When Cu4Zn5 (space group I4/mmm, no. 139) (+2% isotropic strain within the (001) plane) is calculated with DFT (PBEsol), the theoretical energy band gap is 0.0 eV.
When LaYBi2 (space group P4/mmm, no. 123) is calculated with LDA (VWN), the density of states N(E) averaged over approximately EF ± 0.2 eV is 0.139 states/eV per atom.
We ran DFT (PBEsol) on Ti6CSe2 (space group C2/m) (-1.2% biaxial strain in the (001) plane) and found that its theoretical energy band gap is 0.0 eV.
In the lab, unstrained GaN (zincblende, F-43m) shows a band gap of 3.3 eV (0 K, direct). We ran hybrid DFT (HSE06) on cubic gallium nitride (-0.8% uniaxial deformation along [110]) and found that its theoretical energy band gap is 3.0 eV.
When lead pyrophosphate (Pb2P2O7) (space group C2/m, no. 12) is calculated with MACE-MPA-0 (machine-learned potential), the ΔEf is -2.1 eV per atom.
When Ga3Al4As4Sb3 (space group R3m) is calculated with MACE-MPA-0 (machine-learned potential), the lowest Γ-point phonon frequency excluding acoustic modes (imaginary reported as negative) is 28.29 1/cm.
We ran DFT (r2SCAN) on ZrIr3Ge2Si2 (space group Pm, no. 6) and found that its ρ_calc is 10.69 g cm⁻³, its mean nearest-neighbor separation is 2.445 Å, its lattice parameter along the a axis is 5.769 Å, its b lattice parameter is 3.754 Å, its unit-cell parameter c is 6.293 Å and its angle β between the conventional lattice vectors a and c is 97.66 deg.
When CuInSeS (space group Cc, no. 9) (ordering with P1 symmetry, 67% of pairs unlike) is calculated with r2SCAN+SOC (remark: doubtful: it includes the strain energy of another functional's geometry), the E − E(Cc ordering) is -0.008 meV/atom.
When GaAlBSb3 (space group Cm, no. 8) is calculated with DFT (LDA) (remark: doubtful: it includes the strain energy of another functional's geometry), the ΔEf is 0.1 eV per atom.
We ran MN15-L on Hf3VSe8 (space group R-3m, no. 166) and found that its DOS spin polarization near EF is 81.02 %.
We ran hybrid DFT (HSE06) on GdCoPb5 (space group P4/mmm, no. 123) (+2% equibiaxial strain in (001), other strain components zero) and found that its magnetic moment is 1.3 μB/atom.
We ran DFT (PBEsol) on Cs2SnCl3Br (space group I4mm, no. 107) and found that its mean atomic volume is 38 A^3/atom.
When Sn2MgO3 (space group Pmn21) (+2% biaxial strain in the (001) plane) is calculated with LAK, the orientationally averaged effective hole mass (harmonic average) is 0.644 m0 and the median energy of optical transitions is 4.507 eV.
When HfTiAsSb (space group P3m1, no. 156) (ordering with P3m1 symmetry, 25% of pairs unlike) is calculated with DFT (r2SCAN), the mean atomic volume is 21 A^3/atom.
We ran r2SCAN+D3(BJ) on C28H30O2S2 (space group P-1, no. 2) (external pressure of 1 GPa) (remark: without LO-TO splitting) and found that its highest-frequency Γ mode without LO–TO splitting is 3206 1/cm.
When Si3NbC2N2 (space group R3m, no. 160) is calculated with DFT (PBEsol), the density of states N(E) averaged over approximately EF ± 0.2 eV is 0.246 states/eV per atom.
We ran HSE06+D3 on C4H10N4S2 (space group P2_1/c, no. 14) and found that its ρ_calc is 1.493 g cm⁻³, its mean nearest-neighbor separation is 1.160 Å, its lattice parameter along the a axis is 5.891 Å, its b lattice parameter is 4.968 Å, its unit-cell parameter c is 13.86 Å and its angle β between the conventional lattice vectors a and c is 102.2 deg.
When CsRbIn2Br4 (space group C2) (C2 order with 67% unlike pairs) is calculated with DFT (PBEsol), the ΔEf is -1.3 eV per atom.
When Nb2Re2S7Te (space group Pm, no. 6) (+1.5% uniaxial deformation along [010]) is calculated with optB86b-vdW, the average electron effective mass is 2.47 m0.
When LaAlTa2O8 (space group I-4, no. 82) is calculated with hybrid DFT (HSE06), the theoretical minimum direct band gap is 4.793 eV.
We ran SevenNet-l3i5 (machine-learned potential) on Y5N3O3 (space group Pmm2) and found that its ΔEf is -2.2 eV per atom.
We ran DFT (r2SCAN) on LiTaRuSi (space group F-43m) (remark: without LO-TO splitting) and found that its highest-frequency Γ mode without LO–TO splitting is 479 1/cm.
When Pb2ScBiO6 (space group Fm-3m) is calculated with DFT (PBEsol) (remark: without LO-TO splitting), the highest-frequency Γ mode without LO–TO splitting is 753 1/cm.
When strontium trisulfide (SrS3) (space group P-42_1m, no. 113) is calculated with DFT (PBEsol), the average electron effective mass is 0.53 m0.
In the lab, GaAl2N3 (alloy, P63mc) shows a band gap of 4.87 eV (film, optical transmittance and reflectance). We ran hybrid DFT (HSE06) on GaAl2N3 (space group Amm2, no. 38) (keeping the InAl2N3 lattice) and found that its theoretical energy band gap is 2.6 eV.
We ran hybrid DFT (HSE06) on germanium dioxide (GeO2) (space group C2/m, no. 12) (-0.5% uniaxial deformation along [001]) and found that its maximum first-shell bond length around oxygen is 1.746 Å and its mean lateral strain ε_lat is 0.180 %.
We ran DFT (PBEsol) on InAl2BN4 (space group Cm, no. 8) and found that its mean atomic volume is 10 A^3/atom.
We ran SevenNet-0+D3(BJ) (machine-learned potential) on C2H9N4O4As (space group Cc, no. 9) and found that its ΔEf is -0.7 eV per atom.
When MnNi2Bi3S6 (space group C2/m, no. 12) is calculated with hybrid DFT (HSE06) (remark: doubtful), the mean atomic volume is 21 A^3/atom.
We ran PBEsol+DMFT on CrPd6In (space group P4/mmm, no. 123) and found that its highest long-lived on-site d-electron moment in the paramagnetic (PM) phase is 4.101 Bohr magnetons and its maximum equal-time d-shell moment is 4.230 Bohr magnetons.
We ran rev-vdW-DF2 on TiSn2PtTe8 (space group Cm) and found that its mean atomic volume is 29 A^3/atom.
We ran DFT (r2SCAN) on AuCu5 (space group Pmmn) and found that its mean atomic volume is 13 A^3/atom.